Formula & Space group & Functional & Formation energy [eV per atom] & experimental value \\
\hline
cubic Laves phase ScIr$_2$ & - & revPBE & -0.74 & formation enthalpy = -198.9 kJ/mol (powder, direct synthesis calorimetry) \\
disodium hexatitanate & C2/m & MS2 & -3.02 & formation enthalpy = -6320 kJ/mol, or -3.12 eV/atom (powder, 298.15 K, hydrofluoric acid solution calorimetry) \\
alpha-bismuth orthoniobate & - & DFT-HSE06 & -2.14 & - \\
argyrodite-type Ag$_7$AsS$_6$ & - & DFT-r2SCAN & -0.15 & formation enthalpy = -201 kJ/mol (by electromotive force measurements) \\
caustic potash & P2$_1$/c & DFT-r2SCAN & -1.44 & KOH (P21/m): formation enthalpy = -424.8 kJ/mol (298 K) \\
Bi6Cu3S10I & Pnma & rev-vdW-DF2 & -0.37 & - \\
Hf$_2$Au & I4/mmm & DFT-r2SCAN & -0.47 & - \\
rutile tin(IV) oxide & P4$_2$/mnm & optB88-vdW & -1.84 & formation enthalpy = -138.8 kcal/mol (rutile) \\
calcite-type cadmium(II) carbonate & - & DFT-r2SCAN & -1.50 & formation enthalpy = -750.6 kJ/mol \\
IrGe & Pnma & r2SCAN+rVV10 & -0.33 & formation enthalpy = -66.2 kJ/mol (by direct synthesis calorimetry) \\
tetragonal CsAuBr₃ perovskite & - & AM05 & -0.87 & - \\
alpha-quartz GeO2 & P3121 & DFT-r2SCAN & -1.76 & formation enthalpy = -552.3 kJ/mol (hexagonal, 298 K) \\
Ni3S4 & Fd-3m & DFT (LDA) & -0.54 & formation enthalpy = -301.1 kJ/mol (298.15 K, assessed value in thermochemical tables) \\
Lu$_5$Si$_3$ & P6$_3$/mcm & rVV10 & -0.62 & - \\
BiO(IO3) & Pca21 & r2SCAN0 & -0.67 & - \\
Ga2Sn2S5 & Pna21 & MS2 & -0.64 & - \\
BaCu$_2$GeS$_4$ & P3$_1$21 & revTPSS & -0.80 & - \\
BiCdO$_2$Cl & P2$_1$/m & optB88-vdW & -1.39 & - \\
rock salt thorium nitride & Fm$\bar{3}$m & PET-MAD (a learned potential that was trained on r2SCAN), at its own relaxed structure and not DFT's & -1.77 & formation enthalpy = -93.5 kcal/mol (single crystal, 298 K) \\
Ru$_2$Ge$_3$ & P$\bar{4}$c2 & r2SCAN-L & -0.27 & - \\
perovskite terbium manganite & - & SCAN & -3.05 & - \\
Ti2GeC MAX phase & P63/mmc & RPBE & -0.78 & - \\
1T-titanium disulphide & - & BEEF-vdW, with its ensemble's spread & -1.30 & formation enthalpy = -407 kJ/mol (powder, thermochemical tables of Kubaschewski et al.) \\
Pb3O4 & P42/mbc & BEEF-vdW & -1.05 & formation enthalpy = -171.7 kcal/mol (red lead, 298 K) \\